CaSnN2 (calcium tin nitride) (Pmmn, orthorhombic) by HSE06 -> calculated minimum direct energy gap 2.013 eV; vs experiment: CaSnN2 (R-3m): band gap 2.3 eV (UV-vis diffuse reflectance)
GeBi6Te10 (R-3m, rhombohedral), -3.6% biaxial strain parallel to (0001) by rev-vdW-DF2 -> calculated minimum direct energy gap 0.630 eV
Sr3Lu2O5Te (P4/mmm, tetragonal) by r²SCAN0 -> calculated minimum direct energy gap 4.289 eV
Sr2RhH5 (strontium rhodium hydride) (I4mm, tetragonal) by r2SCAN -> calculated minimum direct energy gap 0.825 eV
urea (CH4N2O), external pressure of 2 GPa by HSE06+D3 -> calculated minimum direct energy gap 6.841 eV, directionally averaged hole effective mass (harmonic mean) 4.495 m_e; vs experiment: CH4N2O (P-421m) at ambient pressure: optical gap 6.18 eV (optical data)
Cu3AsS3Se (Cm, monoclinic), -2.25% equibiaxial strain in (010), other strain components zero by HSE06 (remark: doubtful) -> calculated minimum direct energy gap 0.832 eV
K2Ag2TiSe4 (potassium silver titanium selenide) (C222, orthorhombic) by B3PW91 -> calculated minimum direct energy gap 2.834 eV, median photon energy of the optical transitions 6.362 eV
CaTlInPbCl6 (R3, rhombohedral) by HSE06 -> calculated minimum direct energy gap 4.466 eV